Within PBE+SOC, GeSi (Cm) is found to have a computed smallest direct gap of 0.788 eV.

Within r2SCAN, a free-standing 2D crystal of PtSe6Zr2 is found to have a computed smallest direct gap of 1.274 eV.

Experiment gives O2Si (P42/mnm) at ambient pressure an optical gap of 8.75 eV (single crystal, 290 K, optical absorption threshold). stishovite (O2Si) (at 4 GPa) was studied in vdW-DF, where its computed smallest direct gap equals 5.031 eV.

Within HSE06@PBE, Li5NaP2 (P3m1) (+1% biaxial strain in the (0001) plane) is found to have a computed smallest direct gap of 2.496 eV.

Within PW91, Ba2LaTaO6 (C2/m) (-1% biaxial strain in the (001) plane) is found to have a computed smallest direct gap of 3.663 eV.

Within HSE06@PBE, HfWO5 (Pmn21) (at 4 GPa) is found to have a computed smallest direct gap of 2.520 eV.

HfO4Sn (Cmmm) (+1.5% shear strain between [010] and [001]) was studied in PBE, where its computed smallest direct gap equals 2.360 eV.

Within HSE06@PBE, GeO2Sn (Cmc2_1) is found to have a computed smallest direct gap of 2.933 eV.

Within B3LYP, HfO8TiZr2 (Immm) is found to have a computed smallest direct gap of 4.439 eV.

Within SCAN, InN3ScY (I4mm) is found to have a computed smallest direct gap of 1.087 eV.

Within HSE06, GaInSe2 (R3m) (at 4 GPa) is found to have a computed smallest direct gap of 1.343 eV.

HfO6Pb2Ti (P2_1/c) was studied in HSE06, where its computed smallest direct gap equals 2.500 eV.